cubic Ru3PdAl4 [#229] by DFT (r2SCAN) -> formation energy per atom -0.8 eV atom⁻¹
ferroselite (FeSe2) by DFT (LDA) -> volume 16 A^3/atom; vs measured: volume = 16.48 Å³/atom (50 K, diffraction)
tetragonal Pb4S2SeTe [#119] by HISS -> volume 29 A^3/atom
monoclinic Cu2CdSnSTe3 [#8], P = 2 GPa by HISS+SOC -> calculated band gap 1.1 eV
monoclinic CdSnGeZnO4 [#6], shear strain of +4.5% between the [010] and [001] directions by MS-PBEl -> elastic strain energy 2.036 meV atom⁻¹, shear stress σs 0.790 GPa
orthorhombic Al2O3 [#62] by hybrid DFT (HSE06) -> calculated band gap 5.3 eV; vs measured: Al2O3 (α (corundum), R-3c): band gap = 9.0 eV (approximate value)
corundum-type V2O3 by rVV10 -> net magnetization 0.5 μ_B/atom
tetragonal TaV3P2 [#107] by PET-OMat-S (machine-learned potential) -> volume 13 A^3/atom
trigonal MgZn2Te3 [#156] by hybrid DFT (HSE06) -> ρ 4.872 g/cm3, mean nearest-neighbour (NN) spacing 2.681 Å, lattice parameter along the a axis 4.412 Å, unit-cell parameter c 10.87 Å, mean bond length between the Mg site and its 4 nearest neighbours 2.762 Å
orthorhombic Cu2SiS3 [#36] by hybrid DFT (HSE06) -> calculated lowest direct bandgap 2.665 eV; vs measured: Cu2SiS3 (Cc): band gap = 2.56 eV (powder)
tetragonal LaZn2P2 [#139] by DFT (PBEsol) -> calculated band gap 0.0 eV
tetragonal Ru2Ga3 [#139] by DFT (r2SCAN) -> D(E) averaged from about 0.2 eV below to about 0.2 eV above EF 0.383 states/eV per atom, isotropically averaged Drude plasma energy 4.439 eV, ħω_p,ab 4.814 eV, bare c-axis plasma frequency ωp,c 3.571 eV, direction-averaged ρλ 14.16 10⁻¹⁶ Ω m², product of resistivity and electron mean free path in the ab plane 12.24 10⁻¹⁶ Ω m²
tetragonal Ta5Cr [#123] by MACE-MPA-0 (machine-learned potential) -> second-order elastic constant C44 48.27 GPa, Poisson's ratio (Hill) 0.384, aggregate compressional wave velocity VP 4.381 km s⁻¹, shear sound speed (polycrystalline) 1.899 km s⁻¹, Debye temperature derived from elastic moduli 247.7 K
ε-Ag3Sn [Pmmn], +1% biaxial strain in the (001) plane by SCAN+rVV10 -> D(E) averaged from about 0.2 eV below to about 0.2 eV above EF 0.238 states/eV per atom, elastic strain energy 1.721 meV atom⁻¹, mean in-plane normal stress in the tension-positive convention 1.341 GPa
Rb2LiSbCl6 [Fm-3m] by hybrid DFT (HSE06) -> calculated band gap 3.8 eV
triclinic BaAgI5Br [#1] by DFT (r2SCAN) -> formation energy per atom -1.0 eV atom⁻¹
tetragonal RbNa2TeF [#123] by SevenNet-0 (machine-learned potential) -> bulk modulus 25 GPa
rhombohedral Zn3Al [#166] by r²SCAN+SOC -> formation energy per atom 0.0 eV atom⁻¹
TiAg2In [P2/m] by vdW-DF -> formation energy per atom 0.1 eV atom⁻¹
InPd2Ga [Cmcm] by DFT (PBEsol) -> D(E) averaged from about 0.2 eV below to about 0.2 eV above EF 0.349 states/eV per atom
TiRh2Al3 [P4/mmm], +1.5% biaxial strain in the (001) plane by PET-OMat-S (machine-learned potential) (remark: without LO-TO splitting) -> highest optical phonon frequency at Γ 362 1/cm
rhombohedral CaMgS2 [#166] by DFT (r2SCAN) -> volume 20 A^3/atom
Zr4Fe2Pd2Bi3Sb [C2] by PET-OMat-S (machine-learned potential) -> frequency of the lowest Γ-point optical mode (negative values denote imaginary frequencies) 77.85 1/cm
monoclinic AuPt2 [#12] by DFT (r2SCAN) -> volume 16 A^3/atom